## BaF12V2 in Fd-3
r2SCAN0 results
formation energy per atom: -3.25 eV per atom

## BIn in C2/m
the learned potential PET-MAD, at its own relaxed structure and not DFT's results
equilibrium volume predicted by a machine-learned interatomic potential: 18.13 Å3/atom
ML-potential energy of formation for structures optimised with the same potential: 0.221 eV per atom
formation energy with respect to competing phases, with relaxations and energies from the same ML interatomic potential: 221 meV/atom

## L21 Fe2MnSi(331)
DFT (r2SCAN) results
electron work function: 4.24 eV

## Cd2PF in I41/amd
r2SCAN+rVV10 results
formation energy per atom: -0.94 eV per atom

## Sb5Sn3Ti in Pm
DFT-PBEsol results
density: 7.04 g/cm3
DOS at the Fermi level: 0.39 per eV per atom

## AsMg3P2Y in Pnma
r2SCAN+rVV10 results
magnetization M: 0.00 Bohr magnetons per atom

## CaZn2O3 in Pmn21
DFT (r2SCAN) results
magnetization M: 0.00 Bohr magnetons per atom

## Cs2KO6Os in Pmn2_1
DFT (r2SCAN) results
mean atomic volume: 18.7 Å3/atom

## CoMnNd2O6 in C2/c
r2SCAN+U results
formation energy per atom: -2.78 eV per atom

## Zr2Ta3W in R-3m
DFT (r2SCAN) results
density: 12.73 g/cm3
E_compound − E_competing phases: 46 meV/atom
crystal binding energy relative to isolated atoms: 7.20 eV per atom
DOS at the Fermi level: 1.48 per eV per atom

## MnN3Ta5 in Cm
DFT (r2SCAN) results
formation energy per atom: -0.89 eV per atom

## zinc blende CdSe
r2SCAN+rVV10 results
decomposition energy for Se(s) loss: 1.45 eV per Se atom

## NaNbO3 in I-42d
DFT (r2SCAN) results
magnetization M: 0.00 Bohr magnetons per atom

## thiospinel Cr4CuFeS8
DFT (r2SCAN) results
magnetization M: 0.50 Bohr magnetons per atom
observed: Fe0.5Cu0.5Cr2S4 (alloy, cation-ordered spinel, F-43m): saturation moment per atom 0.247 μB (298 K, room temperature, not low-temperature saturation, vibrating sample magnetometer)

## YZr2Te3 in I4/mmm
r2SCAN+rVV10 results
magnetization M: 0.00 Bohr magnetons per atom

## diamond-cubic Ge in Fd-3m
hybrid DFT (HSE06) results
calculated E_g: 0.77 eV

## CaSn2Zn in P2_1
DFT (r2SCAN) results
density: 5.36 g/cm3
E_compound − E_competing phases: 62 meV/atom
crystal binding energy relative to isolated atoms: 2.90 eV per atom
DOS at the Fermi level: 0.03 per eV per atom

## Bi2O5Sn2 in P2_1
r2SCAN+rVV10 results
magnetization M: 0.00 Bohr magnetons per atom

## Au2MoO6Ru in P3
DFT (r2SCAN) results
formation energy per atom: -1.15 eV per atom

## Fe16Hf3InTi4(100) in P-43m
DFT (r2SCAN) results
surface energy σ: 2.47 J/m2

## orthorhombic GeS2
r2SCAN+rVV10 results
density: 2.99 g/cm3
E_compound − E_competing phases: 6 meV/atom
crystal binding energy relative to isolated atoms: 3.80 eV per atom
observed: density 3.01 g/cm³ (orthorhombic); GeS2 (phase not stated): cohesive energy 3.63 eV per atom (heats of formation)

## Fe2NiSn3 in Cmmm
DFT (r2SCAN) results
formation energy per atom: 0.04 eV per atom

## Fe4LiN4 in P2_1/m
DFT (r2SCAN) results
maximum local moment m_max: 3.02 μB
saturation magnetization: 0.00 T
unsigned degree of spin polarisation at E_F: 0.00 %

## YHf3N5 in P63/mmc
DFT (r2SCAN) results
mean atomic volume: 13.3 Å3/atom

## LaO6RuTi in P312
r2SCAN+U results
formation energy per atom: -2.70 eV per atom

## MnTi2N2 in P4/nmm, double counting: fixed, bands: r2scan, kelvin: 600
r2SCAN+DMFT at 600 K with a fixed double counting results
share of the density of states projected onto magnetic ions at the poorer gap edge in dynamical mean-field theory (0 if there is no gap or a wide band sets it): 0.00 %

## LuFe2Zn4 in I4/mmm
DFT (r2SCAN) results
mean atomic volume: 14.8 Å3/atom

## Rb8PbGe3S12 in Cm
r2SCAN+rVV10 results
density: 3.35 g/cm3
E_compound − E_competing phases: 31 meV/atom
crystal binding energy relative to isolated atoms: 3.52 eV per atom

## As2Cs4MnS8 in P-1
hybrid DFT (HSE06) results
mean atomic volume: 33.3 Å3/atom
observed: volume 32.19 Å³/atom (293 K, diffraction)

## MnAs in R-3m
DFT (r2SCAN) results
bulk modulus B_0: 68 GPa
observed: MnAs (P63/mmc): bulk modulus 28.8 GPa (single crystal, Reuss value from compliances measured by Dörfler and Bärner)

## AlAuCaO4 in P2_12_12_1
DFT (r2SCAN) results
formation energy per atom: -2.18 eV per atom

## K2Te8Ti5 in P2/m
DFT (r2SCAN) results
G: 26 GPa
modulus of elasticity in tension: 63 GPa